## Cd3Hg2ZnTe6 in P3m1
PET-MAD-S 1.6 (machine-learned potential) results
formation energy from the elements: -0.4 eV/atom

## KHV₂O₆ in R3, No. 146
PET-MAD-S 1.6+D3(BJ) (machine-learned potential) results
cell volume per atom: 12 Å^3/atom

## rock-salt HfN, at 10 GPa
CHGNet 0.3.0 (machine-learned potential) results
B0: 258 GPa
lab value: HfN (Fm-3m) at ambient pressure: bulk modulus 260 GPa

## MnHfPTe₂, 2D sheet
RPBE results
DOS near EF (about ±0.2 eV): 0.404 states/eV per atom
largest on-site spin moment: 3.398 μ_B